Simulation summary

| compound | symmetry | case | method | remark | result | measured |
|---|---|---|---|---|---|---|
| CuBS2 | I-42d | Te substituting for Cu, 1 in 8 | HSE06 hybrid DFT | doubtful: a hybrid seldom loses a moment, so this one has probably kept a false state from its start | calculated largest energy gap near the Fermi level 1.065 eV; calculated energy gap between occupied and unoccupied states 0.000 eV; total spin magnetic moment of the cell 0.000 Bohr magnetons; maximum local spin moment 0.000 Bohr magnetons | undoped CuBS2 (I-42d): band gap = 3.61 eV (powder, UV-Vis diffuse reflectance) |
| cubic Ti$_{4}$GaS$_{8}$ | F$\bar{4}$3m | - | MS-B86bl | - | calculated energy band gap 0.0 eV | - |
| orthorhombic AuSb | Pnma | Sb-site In, 1 of 16 replaced | HISS | - | DOS within ~0.4 eV of E$_{F}$ 0.310 states/eV per atom | - |
| Rb2NiBr5 | I4mm | (100) surface, 14.9 Å film | HSE06 hybrid DFT | - | nearest-neighbor distance averaged over all atoms 2.684 Å; distance between the top and bottom atomic planes of the slab 14.50 Å; separation of the closest pair of atoms 2.366 Å | - |
| tetragonal Pd$_{4}$Au$_{3}$Al | I4/mmm | (100)-oriented surface, 10.2 Å thick layer | r2SCAN meta-GGA | - | DOS within ~0.2 eV of E$_{F}$ 0.290 states/eV per atom | - |
| triclinic Ca$_{2}$NiTe$_{4}$O$_{10}$Cl$_{2}$ | P$\bar{1}$ | neutral vacant Cl site, 38-atom supercell, referenced to the pure elements | r2SCAN+rVV10 | doubtful: it includes the strain energy of another functional's geometry | E$_{form}$ 3.5 eV | - |
| YAlO3 | Pnma | - | HLE16 | - | hole effective mass m$_{h}$* harmonically averaged over directions 1.350 mₑ | - |
| TaNb2W2Mo | Amm2 | neutral Mo vacancy, 24-atom cell | TM | - | DOS within ~0.4 eV of E$_{F}$ 0.835 states/eV per atom | - |
| AuTlBr4 | C2/m | sheet, 1 layer | HSE06 hybrid DFT | - | calculated E$_{g}$^dir 1.808 eV | - |
| tetragonal VFeGa | I4mm | - | MACE-MPA-0 (machine-learned potential) | - | bulk modulus K 138 GPa | - |
| tetragonal Zr$_{2}$TiAu | P4/mmm | (110)-oriented surface, 4.4 Å thick layer | HSE06 hybrid DFT | - | work function φ 4.0 eV | - |
| tetragonal Ti$_{2}$RhPtAg$_{2}$Al$_{2}$ | P$\bar{4}$m2 | - | HSE06 hybrid DFT | - | calculated energy band gap 0.0 eV | - |
| tetragonal RbNa$_{2}$TaSe$_{4}$ | I$\bar{4}$2m | Se-site Br, 1 of 16 replaced | HISS | doubtful | total spin magnetic moment of the cell 1 Bohr magnetons | - |
| orthorhombic RbH$_{3}$O$_{2}$ | Cmc2$_{1}$ | Rb-site Na, 1 of 6 replaced | SOGGA | doubtful: it includes the strain energy of another functional's geometry | substitution energy E$_{sub}$ 0.4 eV | - |
| tetragonal Sr$_{2}$MgAl$_{7}$ | P$\bar{4}$m2 | Al-site Ge (site 3 of 5), 1 of 28 replaced | DFT (PBEsol) | - | DOS within ~0.4 eV of E$_{F}$ 0.284 states/eV per atom | - |
| HfZr2Cr2N5 | C2/m | neutral Zr vacancy, 30-atom cell, from the pure elements | DFT (PBEsol) | - | E$_{form}$ 3.1 eV | - |